First-principles data

## orthorhombic W3Rh5 (No. 38)
r²SCAN results
shear modulus μ: 156 GPa
elastic modulus (E): 401 GPa
Poisson's ratio ν: 0.29
density: 15.4 g cm⁻³
bulk modulus: 311 GPa
universal elastic anisotropy index: 0.08

## orthorhombic MnPt5Zn6 (No. 65)
r²SCAN results
shear modulus μ: 66.4 GPa
elastic modulus (E): 177 GPa
Poisson's ratio ν: 0.33
density: 13.9 g cm⁻³
bulk modulus: 173 GPa
universal elastic anisotropy index: 0.72

## trigonal SrZr(PO4)2 (No. 164)
r²SCAN results
shear modulus μ: 45.4 GPa
elastic modulus (E): 114 GPa
Poisson's ratio ν: 0.26
density: 3.63 g cm⁻³
bulk modulus: 71.9 GPa
universal elastic anisotropy index: 1.3

## monoclinic Sc6Pt5Ge (No. 10)
r²SCAN results
shear modulus μ: 33.4 GPa
elastic modulus (E): 92.6 GPa
Poisson's ratio ν: 0.39
density: 10.2 g cm⁻³
bulk modulus: 134 GPa
universal elastic anisotropy index: 1.1

## monoclinic Sr2CaSbO6 (No. 14)
r²SCAN results
shear modulus μ: 54.0 GPa
elastic modulus (E): 140 GPa
Poisson's ratio ν: 0.29
density: 5.02 g cm⁻³
bulk modulus: 114 GPa
universal elastic anisotropy index: 0.20

## hexagonal Ba3InRuIrO9 (No. 186)
r²SCAN results
shear modulus μ: 43.9 GPa
elastic modulus (E): 118 GPa
Poisson's ratio ν: 0.35
density: 7.58 g cm⁻³
bulk modulus: 128 GPa
universal elastic anisotropy index: 1.8

## Au5Zn (Cmmm)
r²SCAN results
shear modulus μ: 19.0 GPa
elastic modulus (E): 54.6 GPa
Poisson's ratio ν: 0.44
density: 17.1 g cm⁻³
bulk modulus: 147 GPa
universal elastic anisotropy index: 1.3

## tetragonal La2AsSe (No. 141)
r2SCAN+rVV10 results
shear modulus μ: 42.5 GPa
elastic modulus (E): 107 GPa
Poisson's ratio ν: 0.26
density: 6.23 g cm⁻³
bulk modulus: 74.1 GPa
universal elastic anisotropy index: 1.5

## monoclinic Mg4Ga5 (No. 12)
r²SCAN results
shear modulus μ: 22.7 GPa
elastic modulus (E): 59.7 GPa
Poisson's ratio ν: 0.31
density: 4.32 g cm⁻³
bulk modulus: 53.1 GPa
universal elastic anisotropy index: 0.59

## tetragonal YRh2Ge2 (No. 129)
r²SCAN results
shear modulus μ: 45.7 GPa
elastic modulus (E): 125 GPa
Poisson's ratio ν: 0.36
density: 8.34 g cm⁻³
bulk modulus: 153 GPa
universal elastic anisotropy index: 0.06

## orthorhombic Ca2CuSb2 (No. 36)
r2SCAN+rVV10 results
shear modulus μ: 18.6 GPa
elastic modulus (E): 48.4 GPa
Poisson's ratio ν: 0.30
density: 4.83 g cm⁻³
bulk modulus: 32.0 GPa
universal elastic anisotropy index: 3.3

## monoclinic TbCuS2 (No. 14)
r²SCAN results
shear modulus μ: 45.9 GPa
elastic modulus (E): 117 GPa
Poisson's ratio ν: 0.28
density: 6.38 g cm⁻³
bulk modulus: 87.3 GPa
universal elastic anisotropy index: 0.29

## orthorhombic Bi3GeS6 (No. 36)
r2SCAN+rVV10 results
shear modulus μ: 14.0 GPa
elastic modulus (E): 38.6 GPa
Poisson's ratio ν: 0.38
density: 5.92 g cm⁻³
bulk modulus: 52.8 GPa
universal elastic anisotropy index: 0.22

## YBiTe (I4/mmm)
r2SCAN+rVV10 results
shear modulus μ: 34.3 GPa
elastic modulus (E): 87.0 GPa
Poisson's ratio ν: 0.27
density: 7.95 g cm⁻³
bulk modulus: 62.1 GPa
universal elastic anisotropy index: 1.1

## Cu (Fm-3m)
r²SCAN results
shear modulus μ: 57.5 GPa
elastic modulus (E): 154 GPa
Poisson's ratio ν: 0.34
density: 9.22 g cm⁻³
bulk modulus: 163 GPa
universal elastic anisotropy index: 1.8
experimental value: shear modulus 48.3 GPa (fcc), Young's modulus 117 GPa (fcc), Poisson's ratio 0.36 (commercially pure), density 8.9 g/cm³ (fcc, 298 K), bulk modulus 135.3 GPa (single crystal, from literature single-crystal elastic constants)

## LaPdAgSn2 (P4/nmm)
r²SCAN results
shear modulus μ: 30.8 GPa
elastic modulus (E): 82.7 GPa
Poisson's ratio ν: 0.34
density: 8.33 g cm⁻³
bulk modulus: 87.3 GPa
universal elastic anisotropy index: 0.42

## rock-salt tin monophosphide (No. 225)
r²SCAN results
shear modulus μ: 49.5 GPa
elastic modulus (E): 124 GPa
Poisson's ratio ν: 0.25
density: 5.81 g cm⁻³
bulk modulus: 82.1 GPa
universal elastic anisotropy index: 0.37
experimental value: density 5.86 g/cm³ (NaCl type, high-pressure phase quenched to ambient, powder X-ray diffraction)

## orthorhombic NdCoGe2 (No. 63)
r²SCAN results
shear modulus μ: 52.7 GPa
elastic modulus (E): 134 GPa
Poisson's ratio ν: 0.27
density: 7.82 g cm⁻³
bulk modulus: 98.4 GPa
universal elastic anisotropy index: 0.19

## triclinic C14H13N5OZn (No. 2)
r2SCAN+rVV10 results
shear modulus μ: 5.2 GPa
elastic modulus (E): 13.8 GPa
Poisson's ratio ν: 0.34
density: 1.72 g cm⁻³
bulk modulus: 14.2 GPa
universal elastic anisotropy index: 2.9

## La2Pt4AlSi3 (P-4m2)
r²SCAN results
shear modulus μ: 49.6 GPa
elastic modulus (E): 134 GPa
Poisson's ratio ν: 0.35
density: 10.5 g cm⁻³
bulk modulus: 147 GPa
universal elastic anisotropy index: 1.3

## monoclinic ordered Mg0.5Cd0.5Te (No. 6)
r2SCAN+rVV10 results
shear modulus μ: 9.8 GPa
elastic modulus (E): 25.8 GPa
Poisson's ratio ν: 0.32
density: 4.76 g cm⁻³
bulk modulus: 22.7 GPa
universal elastic anisotropy index: 0.88

## tetragonal TmTiGe (No. 129)
r²SCAN results
shear modulus μ: 62.8 GPa
elastic modulus (E): 155 GPa
Poisson's ratio ν: 0.24
density: 7.90 g cm⁻³
bulk modulus: 97.8 GPa
universal elastic anisotropy index: 0.67

## orthorhombic ordered Y2Se0.5S2.5 (No. 71)
r2SCAN+rVV10 results
shear modulus μ: 38.2 GPa
elastic modulus (E): 98.2 GPa
Poisson's ratio ν: 0.29
density: 4.03 g cm⁻³
bulk modulus: 77.0 GPa
universal elastic anisotropy index: 0.48

## BiNi4O8 (R-3)
r2SCAN+U results
shear modulus μ: 70.7 GPa
elastic modulus (E): 178 GPa
Poisson's ratio ν: 0.26
density: 6.40 g cm⁻³
bulk modulus: 122 GPa
universal elastic anisotropy index: 0.08

## tetragonal KMgSb (No. 129)
r2SCAN+rVV10 results
shear modulus μ: 16.4 GPa
elastic modulus (E): 40.8 GPa
Poisson's ratio ν: 0.25
density: 3.27 g cm⁻³
bulk modulus: 26.5 GPa
universal elastic anisotropy index: 0.60

## tetragonal Ca2Rh3CuAs4 (No. 115)
r²SCAN results
shear modulus μ: 24.1 GPa
elastic modulus (E): 67.6 GPa
Poisson's ratio ν: 0.40
density: 6.93 g cm⁻³
bulk modulus: 113 GPa
universal elastic anisotropy index: 0.44

## monoclinic V4CrAl (No. 12)
r²SCAN results
shear modulus μ: 77.3 GPa
elastic modulus (E): 191 GPa
Poisson's ratio ν: 0.23
density: 5.74 g cm⁻³
bulk modulus: 119 GPa
universal elastic anisotropy index: 0.22

## trigonal CaLaZn2Ga2 (No. 164)
r²SCAN results
shear modulus μ: 44.6 GPa
elastic modulus (E): 106 GPa
Poisson's ratio ν: 0.18
density: 5.58 g cm⁻³
bulk modulus: 52.4 GPa
universal elastic anisotropy index: 0.73

## tetragonal Sc3MgCu2 (No. 123)
r²SCAN results
shear modulus μ: 40.8 GPa
elastic modulus (E): 103 GPa
Poisson's ratio ν: 0.26
density: 4.13 g cm⁻³
bulk modulus: 70.2 GPa
universal elastic anisotropy index: 0.63

## trigonal MgHf2P3 (No. 164)
r²SCAN results
shear modulus μ: 71.8 GPa
elastic modulus (E): 177 GPa
Poisson's ratio ν: 0.24
density: 7.15 g cm⁻³
bulk modulus: 112 GPa
universal elastic anisotropy index: 0.24

## orthorhombic MnAu2Sn6 (No. 71)
r²SCAN results
shear modulus μ: 14.4 GPa
elastic modulus (E): 40.4 GPa
Poisson's ratio ν: 0.40
density: 8.72 g cm⁻³
bulk modulus: 65.4 GPa
universal elastic anisotropy index: 0.57

## cubic Tm3Ni6Ga2 (No. 229)
r²SCAN results
shear modulus μ: 63.0 GPa
elastic modulus (E): 161 GPa
Poisson's ratio ν: 0.27
density: 9.91 g cm⁻³
bulk modulus: 118 GPa
universal elastic anisotropy index: 0.34